{"compound": "Cu2HgGeSe2Te2", "space_group": "Fmm2", "system": "-0.8% biaxial strain in the (010) plane", "method": "HSE06", "strain energy E_s [meV atom⁻¹]": 1.049, "direction-averaged in-plane stress σ_ip (positive for tension) [GPa]": -0.809}
{"compound": "Ta4GaC2P", "space_group": "P-6m2, No. 187", "method": "MACE-MPA-0 (machine-learned potential)", "bulk modulus [GPa]": 226}
{"compound": "Cd2Zn3S2Se3", "space_group": "R3m, No. 160", "method": "PET-OMAD-S (machine-learned potential)", "formation enthalpy [eV per atom]": -0.65}
{"compound": "CoNiGe4", "space_group": "R-3m, No. 166", "system": "at 5 GPa", "method": "HSE06", "near-Fermi-level density of states (DOS, window half-width ≈ 0.2 eV) [states/eV per atom]": 0.181}
{"compound": "La3In2Ga", "space_group": "P-3m1, No. 164", "system": "+0.75% strain applied along the [11-20] axis", "method": "HSE06", "calculated E_g [eV]": 0.00}
{"compound": "Ta4NbCN4", "space_group": "P3m1, No. 156", "method": "r2SCAN", "volume [Å^3/atom]": 10.9}
{"compound": "BaLuTe2", "space_group": "R-3m", "method": "r2SCAN", "volume [Å^3/atom]": 34.1}
{"compound": "Be2Zn2TeSe3", "space_group": "Pm, No. 6", "system": "under biaxial strain of +2% in the (100) plane", "method": "PBEsol", "static ε_r": 9.7}
{"compound": "full-Heusler HfCo2Ga", "system": "-3% strain applied along the [111] axis", "method": "HSE12", "net magnetic moment μ [μB/atom]": 0.77, "experimental value": "unstrained HfCo2Ga (Fm-3m): saturation moment per atom 0.15 μB"}
{"compound": "TaTiC", "space_group": "Pmmn, No. 59", "method": "PBEsol", "polycrystalline longitudinal sound velocity [km/s]": 5.534, "polycrystalline shear wave velocity [km/s]": 2.737, "θ_D from the mean sound velocity [K]": 387.6}
{"compound": "AgHg2LuSe2S2", "space_group": "Cm, No. 8", "method": "r2SCAN", "formation enthalpy [eV per atom]": -0.75}
{"compound": "Rb2HfBr4I2", "space_group": "C2/m", "method": "CAM-B3LYP", "calculated lowest direct band-gap energy E_dir [eV]": 6.920}
{"compound": "γ-TiAl", "space_group": "P4/mmm, No. 123", "method": "LDA", "lowest ω_opt(Γ) (< 0 if imaginary) [1/cm]": 272.5}
{"compound": "Ba2Zn4Bi3P", "space_group": "C222, No. 21", "system": "under biaxial strain of +3% in the (001) plane", "method": "r2SCAN", "direction-averaged in-plane stress σ_ip (positive for tension) [GPa]": 2.193}
{"compound": "YRhH6", "space_group": "R-3m", "method": "rSCAN", "remark": "doubtful: it includes the strain energy of another functional's geometry", "formation enthalpy [eV per atom]": -0.47}
{"compound": "Ta2VRh", "space_group": "P4/mmm, No. 123", "method": "PBEsol", "ρ × λ (directional average) [10⁻¹⁶ Ω m²]": 9.566, "ρ_0λ within the basal plane [10⁻¹⁶ Ω m²]": 8.271, "ρ_0 × λ (∥ c) [10⁻¹⁶ Ω m²]": 13.92, "isotropic Poisson ratio (VRH)": 0.369, "polycrystalline longitudinal sound velocity [km/s]": 4.823, "polycrystalline shear wave velocity [km/s]": 2.200}
{"compound": "TiNb2CN2", "space_group": "Amm2", "method": "HSE12s+SOC", "near-Fermi-level density of states (DOS, window half-width ≈ 0.2 eV) [states/eV per atom]": 0.590}
{"compound": "Pd2AgCu3", "space_group": "P4/mmm, No. 123", "method": "PBEsol", "resistivity ρ at 300 K [μΩ·cm]": 2.8}
{"compound": "Mg2Cd3SSe4", "space_group": "Imm2, No. 44", "method": "HSE06", "calculated E_g [eV]": 2.31}
{"compound": "griceite (LiF)", "method": "PBEsol", "remark": "without LO-TO splitting", "maximum zone-center phonon frequency (no LO-TO splitting) [1/cm]": 315, "experimental value": "highest zone-centre phonon 305.2 cm⁻¹"}
{"compound": "Ti3In", "space_group": "I4/mmm", "method": "PBEsol", "resistivity ρ at 300 K [μΩ·cm]": 39.2}
{"compound": "Co2NiSn4", "space_group": "R-3m, No. 166", "method": "r2SCAN+rVV10", "volume [Å^3/atom]": 17.7}
{"compound": "MnIn", "space_group": "P6/mmm, No. 191", "system": "+1% strain applied along the [11-20] axis", "method": "PBEsol", "lowest ω_opt(Γ) (< 0 if imaginary) [1/cm]": 34.64}
{"compound": "Ni4MnGe3", "space_group": "Im-3m, No. 229", "method": "HSE06", "remark": "not the ground state", "volume [Å^3/atom]": 12.3}
{"compound": "BaSr3Mg2P4", "space_group": "Cm, No. 8", "method": "r2SCAN", "static ε_r": 14.5}
{"compound": "Mg2Ga2S5", "space_group": "P-3m1, No. 164", "method": "HSE06+D3", "volume [Å^3/atom]": 20.0}
{"compound": "In7As3Sb4", "space_group": "R3m, No. 160", "method": "LDA", "remark": "doubtful: it includes the strain energy of another functional's geometry", "formation enthalpy [eV per atom]": -0.11}
{"compound": "Ca2Au", "space_group": "I4/mmm", "system": "on the lattice of Ca2Rh", "method": "HISS", "average band velocity magnitude at E_F [10⁵ m/s]": 5.948}
{"compound": "Cu3Au-type TaIr3", "system": "at 6 GPa", "method": "HISS", "calculated E_g [eV]": 0.00}
{"compound": "Cu3Au-type VIr3", "system": "in the unit cell of TiIr3", "method": "r2SCAN+rVV10", "near-Fermi-level density of states (DOS, window half-width ≈ 0.2 eV) [states/eV per atom]": 0.497, "average band velocity magnitude at E_F [10⁵ m/s]": 5.071, "unscreened plasma energy averaged over polarisation directions [eV]": 5.456, "ρ × λ (directional average) [10⁻¹⁶ Ω m²]": 11.01}
{"compound": "Ge3Si", "space_group": "R3m", "system": "+1% biaxial strain in the (0001) plane", "method": "GW (G₀W₀@HSE06)", "calculated E_g [eV]": 1.05}
{"compound": "CaZrIr", "space_group": "P4/nmm", "method": "PBEsol", "volume [Å^3/atom]": 24.1}